Calculated properties

Within PBEsol, double perovskite PtZnLa2O6 (remark: without LO-TO splitting) is found to have an ω_max(Γ) of 625 cm^-1.

Within PBEsol, a neutral He interstitial defect in TlRbC2O6 (#148) (40 atoms per supercell, pure elements as reference) is found to have an energy of formation of 0.15 eV.

NiSrSe2 (#63) was studied in HSE06, where its theoretical band gap equals 1.11 eV.

Within r²SCAN, As substituting for Se in 2H-NbSe2 (site fraction 1/16) (remark: doubtful: the cells may differ in a second way, such as a distortion that only some of them made, so their differences needn't come from the stated change) is found to have a density of states N(E) averaged over approximately E_F ± 0.4 eV of 0.661 states/eV per atom.

A neutral native Se interstitial in MnCuSrSe3 (#63) (36 atoms per supercell, pure elements as reference) was studied in r2SCAN+rVV10 (remark: doubtful: it includes the strain energy of another functional's geometry), where its energy of formation equals 1.22 eV.

Within HSEsol+SOC, a thin (010)-oriented layer of In3ZrHf2 (approximately 13 Å in thickness, {110}-oriented in the parent tetragonal frame, cadmium in place of the outermost indium) is found to have a density of states N(E) averaged over approximately E_F ± 0.2 eV of 0.690 states/eV per atom.

Within HSE06, Si substituting for In (site 1 of 3) in Ga3In3B2As8 (#6) (site fraction 1/6) (remark: doubtful: it includes the strain energy of another functional's geometry) is found to have a substitution energy of 1.12 eV.

Within r2SCAN+D3(BJ), the (001) Al2GaPAs2 surface (#71) (11.3 Å slab) (remark: doubtful: it includes the strain energy of another functional's geometry) is found to have a surface energy per unit area of 0.90 J m-2.

the (110) AlZnLa surface (#12) (15.8 Å slab) was studied in MS1, where its work function φ equals 3.06 eV.

Within PBEsol+DMFT, the (001) NiIrMo2Ge2 surface (#115) (18.9 Å slab) is found to have a maximum dynamically screened moment of a d shell in the paramagnetic state of 0.817 μ_B, a maximum instantaneous local moment of a d shell of 1.940 μ_B and a quasiparticle mass enhancement factor m*/m_b of 1.565.

Within PBEsol, a thin (10-10)-oriented layer of FeB2 (approximately 10 Å thick) is found to have a unit-cell edge length a of 2.787 Å, a cell length b of 6.703 Å, an average distance from each atom to its closest neighbor of 1.831 Å and a thickness d from the bottommost to the topmost atom of 7.747 Å.

Within HSE06, the (11-20) ZnRh2Ba surface (#160) (4.4 Å slab) (remark: doubtful: it includes the strain energy of another functional's geometry) is found to have a surface energy per unit area of 1.06 J m-2.

A neutral Mg-on-Sn antisite in MgLaSn (P4/nmm) (24-atom cell, from the pure elements) was studied in SevenNet-0 (machine-learned potential), where its energy of formation equals 1.84 eV.

alpha-MoO3 (#62) was studied in r2SCAN+rVV10, where its unit-cell edge length a equals 13.77 Å, its cell length b equals 3.677 Å and its c-axis length equals 3.906 Å. In the lab, it shows a = 13.867, b = 3.695, c = 3.957 Å (orthorhombic alpha-MoO3, powder, the setting, XRD Rietveld refinement, on the paper's own axes).

A neutral Ge vacancy in Sr4GeS5 (#79) (40 atoms per supercell, pure elements as reference) was studied in HSE06, where its energy of formation equals 1.47 eV.

Within PBEsol, the (100) Zn2Ag3Mg3 surface (#71) (6.7 Å slab) is found to have a surface energy per unit area of 1.10 J m-2.

Au4Bi4O4Se3S (Imm2) was studied in r²SCAN, where its density ρ equals 10.49 g cm⁻³, its average distance from each atom to its closest neighbor equals 2.410 Å, its unit-cell edge length a equals 5.663 Å, its cell length b equals 5.699 Å, its c-axis length equals 19.20 Å and its average distance d_avg from S to the 2 nearest atoms equals 2.399 Å.

Within PBEsol, Cd substituting for Pd (site 3 of 5) in Zr3Pd12In (P4/mmm) (1 in 24) (remark: doubtful: the average over energy may be far from the value at the Fermi level itself, and can even change the other way) is found to have a density of states N(E) averaged over approximately E_F ± 0.4 eV of 0.344 states/eV per atom.

The (100) surface of FeRhNi2 (I4/mmm) (5.3 Å film) was studied in PBEsol, where its surface energy per unit area equals 2.68 J m-2.

Within HSE06, Ag2Au4Pd5 (#2) (remark: doubtful) is found to have a density of states N(E) averaged over approximately E_F ± 0.4 eV of 0.281 states/eV per atom.

Au3Ag2 (I4/mmm) was studied in PET-OMat-S (machine-learned potential), where its lowest optical-branch frequency at the BZ center (negative for an imaginary mode) equals 42.49 cm^-1.

Within PBEsol, a neutral Hf vacancy in HfFePtAl (F-43m) (32-atom cell) is found to have a density of states N(E) averaged over approximately E_F ± 0.4 eV of 0.625 states/eV per atom, a spin polarisation near the Fermi level of -13.37 %, a total spin magnetic moment of the cell of 11.14 μ_B and a maximum atom-resolved spin moment of 2.225 μ_B.

Within r²SCAN, the (11-20) CuPd6Ba2P surface (#166) (10.2 Å slab) is found to have a work function φ of 3.62 eV.

Within r²SCAN, Ru2CuZn9 (P4/mmm) is found to have a unit-cell edge length a of 3.738 Å and a c-axis length of 11.46 Å.